DFT results

| Formula | Space group | Case | Theory | Remark | Result | measured |
|---|---|---|---|---|---|---|
| In₂SbI | - | free-standing 2D crystal | HSE06 hybrid DFT | - | computed band gap 1.79 eV | - |
| PtTe2 | P-3m1 | +2% uniaxial strain along [0001] | r2SCAN+rVV10 | - | volume 25.4 Å³ per atom | unstrained PtTe2 (P-3m1): volume 24.43 Å³/atom (diffraction) |
| CuCrTe2 | P-4m2 | - | DFT (PBEsol) | - | volume 26.0 Å³ per atom | - |
| KCu2NbSe4 | Ama2 | - | PW91 | - | computed smallest direct gap 1.456 eV | - |
| orthorhombic PdAuAg₂ | Pmm2 | -3% biaxial strain in the (001) plane | r2SCAN+rVV10 | doubtful: the k-mesh, or the interpolation on it, may be too coarse | density of states within about 0.2 eV of the Fermi level 0.268 states/eV per atom; mean Fermi velocity 10.17 10⁵ m/s | - |
| orthorhombic W₂CrO₉ | Cmmm | - | PET-MAD-S 1.6 (machine-learned potential) | without LO-TO splitting | highest zone-center phonon 921 cm⁻¹ | - |
| cubic AlN | Fm3̄m | at 3 GPa | DFT (PBEsol) | - | hole mass (harmonic mean over directions) 0.583 m_e | - |
| Y7AlN8 | Cm | - | MACE-MPA-0+D3(BJ) (machine-learned potential) | - | lowest optical phonon at the zone centre (negative if imaginary) 69.73 cm⁻¹ | - |